First-principles data

r²SCAN+rVV10 gives AgTa2Te6Y in P-1 a V/N of 28.1 Å³ per atom.
r2SCAN predicts that Nb2InSn in Pmm2 has a V/N of 20.5 Å³ per atom.
r2SCAN predicts that N6W5 in P63/mcm has a V/N of 10.6 Å³ per atom.
r²SCAN+rVV10 predicts that Ag5BiS3Se in P-1 has a V/N of 20.9 Å³ per atom.
r2SCAN predicts that Ca2WAl in Pmma has a V/N of 29.2 Å³ per atom.
r2SCAN predicts that BN5Sc4 in Ama2 has a V/N of 11.0 Å³ per atom.
r2SCAN gives Ag3ScZrTe5 in C2/m a V/N of 28.8 Å³ per atom.
r2SCAN predicts that O2Zr in P4/n has a V/N of 10.9 Å³ per atom. Experiment gives O2Zr (P21/c) a volume of 11.88 Å³/atom (diffraction).
r2SCAN gives AsLi7O2 in Fd-3m a V/N of 10.8 Å³ per atom.
r²SCAN+U predicts that Mn6CrO7 in P-4m2 has a V/N of 13.0 Å³ per atom.
r2SCAN predicts that NbO2F in P4mm has a V/N of 18.4 Å³ per atom.
r2SCAN predicts that Er2Mn3Si in R-3m has a V/N of 18.3 Å³ per atom.
r2SCAN predicts that HfMnZn2 in R-3m has a V/N of 15.7 Å³ per atom.
r²SCAN+U gives Rb13Fe17O32 in I-4 a V/N of 16.8 Å³ per atom.
r2SCAN predicts that CuFe3Nb2 in P63/mmc has a V/N of 13.5 Å³ per atom.
r²SCAN+rVV10 gives Te4W3 in R-3 (non-spin-polarized) a V/N of 25.7 Å³ per atom.
r2SCAN predicts that Zr2Fe2In in Cmmm has a V/N of 18.2 Å³ per atom.
r2SCAN gives LaCoGe in P4/nmm a V/N of 21.1 Å³ per atom. Experiment gives LaCoGe (P4/nmm) a volume of 20.60 Å³/atom (diffraction).
r2SCAN predicts that GaMn2Ni3 in C2/m has a V/N of 12.1 Å³ per atom.
r2SCAN predicts that MnRhSnZn in I-4m2 has a V/N of 15.7 Å³ per atom.
r²SCAN+rVV10 predicts that HfMgSc2Se6 in C2/m (non-spin-polarized) has a V/N of 23.9 Å³ per atom.
r²SCAN+D4 predicts that Bi3O2Se3 in I4/mmm has a V/N of 22.6 Å³ per atom.
r²SCAN+rVV10 predicts that CoGa2VTe6 in C2/m has a V/N of 27.4 Å³ per atom.
r²SCAN+rVV10 predicts that SbTe4Ti in P-3 has a V/N of 31.3 Å³ per atom.